First-principles data

compound & space group & case & method & remark & result & lab value \\
\hline
Sr₂ScNbO₆ & Amm2 & -3% biaxial strain in the (010) plane & MACE-MPA-0 (machine-learned potential) & - & V/N 13.4 Å3/atom & - \\
NaCuF₂ & P4/mmm & - & DFT (PBE) & - & avg. Fermi velocity vF 1.807 10⁵ m/s; GH 12.15 GPa; Hill-averaged Young's modulus 34.23 GPa; C11 72.48 GPa; C12 55.10 GPa; C13 53.02 GPa & - \\
PbSi₅ & P3m1 & +2.4% uniaxial strain along [0001] & DFT (PBE) & - & DOS within ~0.2 eV of EF 0.181 states/eV per atom & - \\
TiTaRu₂ & P4/mmm & - & AM05 & - & E_f -0.51 eV per atom & - \\
Sr2MgB2Se6 & C2/m & - & DFT (PBE) & - & computed minimum direct band gap 1.169 eV & - \\
Ge & Ia3̄ & -1.5% biaxial strain in the (110) plane & GFN1-xTB (tight binding) & - & DOS within ~0.2 eV of EF 0.185 states/eV per atom; energy relative to the unstrained structure 3.748 meV/atom; mean in-plane stress (negative in compression) -1.762 GPa & - \\
LaRu2Ge2 & I4/mmm & -2% biaxial strain in the (110) plane & DFT (PBEsol) & - & DOS within ~0.2 eV of EF 0.456 states/eV per atom; energy relative to the unstrained structure 12.65 meV/atom; mean in-plane stress (negative in compression) -5.681 GPa & - \\
HfZrWN₃ & P3m1 & - & SevenNet-l3i5 (machine-learned potential) & - & GH 71.07 GPa; Hill-averaged Young's modulus 197.6 GPa; C11 415.7 GPa; C12 276.2 GPa; C13 240.8 GPa; C33 373.3 GPa & - \\
GeSb₂Se₄ & - & two-dimensional (2D) nanosheet & DFT-LDA & doubtful & EA 4.98 eV & - \\
Ga₂PN & P4̄m2 & - & HSE06+D3(BJ)-ATM & - & computed band gap 0.31 eV & - \\
ZrCrCo & Amm2 & - & DFT (PBE) & - & E_f -0.18 eV per atom & - \\
Cd₃Te₃O₁₀ & P2₁ & - & MACE-MPA-0+D3(BJ) (machine-learned potential) & - & bulk modulus B0 59 GPa & - \\
PbSi₅C₃Ge₃ & Pm & - & DFT (PBE) & doubtful: it includes the strain energy of another functional's geometry & E_f 0.25 eV per atom & - \\
CsYCdSe3 & Cmcm & +2.4% shear strain between [010] and [001] & DFT (PBEsol) & - & computed band gap 2.08 eV & CsYCdSe3 (Cmcm): optical gap = 2.54 eV (for light along the 11.1 Å axis, at an unstated temperature, by optical absorption, on a single crystal) \\
Na₃TlF₆ & Fm3̄m & - & hybrid DFT (HSE06) & - & computed minimum direct band gap 5.410 eV & - \\
ordered Sb₂Se₀.₅Te₂.₅ & C2/m & - & PET-MAD-S 1.6+D3(BJ) (machine-learned potential) & - & V/N 31.9 Å3/atom & - \\
CsNSe & Amm2 & - & DFT-LDA & - & lowest zone-center optical phonon frequency (negative if imaginary) 68.75 cm-1 & - \\
SiCO4 & C2 & at 7.5 GPa & mBJ & - & computed minimum direct band gap 6.910 eV & - \\
Mg2SnSiO6 & R3 & -1.5% biaxial strain in the (0001) plane & DFT (PBE) & - & conduction-band effective mass 0.38 m₀ & - \\
InGa2As2Sb & Imm2 & +1% biaxial strain in the (001) plane & DFT (PBEsol) & - & maximum first-shell Sb–neighbour separation r_max 2.767 Å; strain along the (001) plane normal -0.977 % & - \\
ZnSiN₂ & R3m & - & DFT (PBE) & doubtful: it includes the strain energy of another functional's geometry & E_f -0.46 eV per atom & - \\
MnFeSe₂ & P3̄m1 & -1.6% uniaxial strain along [0001] & optB88-vdW & - & avg. Fermi velocity vF 2.861 10⁵ m/s; maximum site-projected spin moment 3.752 Bohr magnetons & - \\
InGaBSb₃ & Cm & +1% uniaxial strain along [010] & DFT (PBE) & - & lattice parameter along the a axis 22.76 Å; unit cell dimension b 4.239 Å; unit-cell edge length c 6.886 Å; D_calc 5.604 g/cc; average nearest-neighbor distance ⟨dNN⟩ 2.520 Å; shortest center-to-vertex distance in the In coordination polyhedron 2.776 Å & - \\
ordered Hf₀.₅Ti₀.₅VO₄ & Pm & -3% biaxial strain in the (001) plane, other dimensions held & DFT (PBEsol) & - & DOS within ~0.4 eV of EF 0.222 states/eV per atom; spin polarisation near the Fermi level 80.85 %; maximum site-projected spin moment 1.025 Bohr magnetons & - \\